hexagonal WMo₃Se₈ [P-6m2, #187] | rVV10 | second-order elastic constant C33: 55.19 GPa | second-order elastic constant C44: 13.93 GPa | ν (Hill average): 0.239
trigonal Cu₂InScO₄ [P-3m1, #164] | PBEsol | second-order elastic constant C33: 352.8 GPa | second-order elastic constant C44: 18.53 GPa | ν (Hill average): 0.367 | polycrystalline longitudinal elastic wave velocity vl: 5.988 km/s | polycrystalline transverse sound velocity: 2.742 km/s | Debye characteristic temperature from elastic data: 391.2 K
tetragonal In₂GaAlSb₄ [P-4m2, #115] | r²SCAN | second-order elastic constant C33: 74.72 GPa | second-order elastic constant C44: 34.68 GPa | ν (Hill average): 0.262 | empirical-model Hv: 4.142 GPa | polycrystalline longitudinal elastic wave velocity vl: 4.019 km/s | polycrystalline transverse sound velocity: 2.283 km/s
chalcopyrite MgSiAs₂ | PBEsol | second-order elastic constant C33: 68.02 GPa | second-order elastic constant C44: 40.96 GPa | ν (Hill average): 0.311 | polycrystalline longitudinal elastic wave velocity vl: 5.239 km/s | polycrystalline transverse sound velocity: 2.743 km/s | Debye characteristic temperature from elastic data: 319.4 K
trigonal SiGe [P3m1, #156] | PBE | second-order elastic constant C33: 162.7 GPa | second-order elastic constant C44: 49.78 GPa
wurtzite ZnS [P63mc] | PBEsol | second-order elastic constant C33: 149.2 GPa | second-order elastic constant C44: 28.24 GPa [experiment: C33 = 138 GPa (single crystal, ultrasonic), C44 = 28.6 GPa]
MgZnGe2O6 [R3] | PBEsol | second-order elastic constant C33: 273.7 GPa | second-order elastic constant C44: 56.61 GPa | ν (Hill average): 0.303 | polycrystalline longitudinal elastic wave velocity vl: 7.187 km/s | polycrystalline transverse sound velocity: 3.821 km/s | Debye characteristic temperature from elastic data: 592.7 K
rhombohedral K₄PCl [R-3m, #166] | LDA (remark: doubtful: it relaxed to a cell whose proportions differ from the given one's by over 8%) | second-order elastic constant C33: 14.10 GPa | second-order elastic constant C44: 7.46 GPa